Calculated properties

compound & space group & case & experiment & theory & remark & result \\
\hline
Ti3MoIr2 & Cmmm & (100) surface, 6.5 Å film & - & SG4 & - & mean density of states in a window of roughly ±0.2 eV centred on EF 0.910 states/eV per atom \\
AgAuHgO₄ (silver gold mercury oxide) & P-1 & - & - & optB88-vdW & - & effective mass of electrons 1.36 mₑ \\
Mg₂ZrTiN₄ (magnesium zirconium titanium nitride) & P2/m & neutral vacancy on the Zr sublattice (V_{Zr}), relative to the pure elements, supercell of 48 atoms & - & r²SCAN & - & energy of formation 11.07 eV \\
Ti-Ir-Ga compound Ti₈Ir₂Ga & C2/m & (1 1 0) facet, 4.1 Å thick film & - & r²SCAN & - & mean NN distance 2.495 Å; slab thickness between the outermost nuclei 3.469 Å; shortest interatomic distance d_min 2.397 Å \\
KRhSe₂ (potassium rhodium selenide) & R-3m & (11-20) facet, 9.6 Å thick film & - & HSE & - & electron affinity (EA) 3.22 eV \\
Fe-Co-Pt-Ni compound Fe₃Co₂Pt₄Ni & Pmm2 & (1 1 0) facet, 4.3 Å thick film & - & HSE12s & - & electron work function 4.73 eV \\
Ca2Pd2Au3 & C2/m & - & - & GGA-PBEsol & - & mean density of states in a window of roughly ±0.2 eV centred on EF 0.345 states/eV per atom; Hill shear modulus 30.64 GPa; Young's modulus (Voigt–Reuss–Hill average) 83.01 GPa; Poisson's ratio (Hill) 0.355; longitudinal wave velocity of the polycrystalline aggregate 3.578 km/s; polycrystalline transverse sound velocity 1.697 km/s \\
TlSnCl₃ (thallium tin trichloride) & R3c & Se substituting for Cl (Se_{Cl}), 1 of 18 replaced & - & AM05 & doubtful: it includes the strain energy of another functional's geometry & ΔE_sub 1.82 eV \\
Pt3Si & Pnma & - & - & r²SCAN & - & lattice constant a 5.659 Å; length of lattice vector b 7.570 Å; lattice parameter c 5.543 Å \\
HfZrPtTe₆ (hafnium zirconium platinum telluride) & P3m1 & neutral vacancy on the Te sublattice (V_{Te}) (site 2 of 6), relative to the pure elements, supercell of 36 atoms & - & PET-OMat-S (machine-learned potential) & doubtful: it includes the strain energy of another functional's geometry & energy of formation 2.82 eV \\
GaAl₄P₄As & Cm & - & - & PET-OMat-S (machine-learned potential) & - & lowest Γ-point phonon frequency excluding acoustic modes (imaginary reported as negative) 87.73 1/cm \\
BiNbO₄ (bismuth niobate) & P-1 & - & optical gap = 3.36 eV (at an unstated temperature, by diffuse reflectance, on a polycrystal) & HSE & - & calculated largest energy gap near the Fermi level 3.844 eV; calculated occupied-unoccupied gap 3.844 eV \\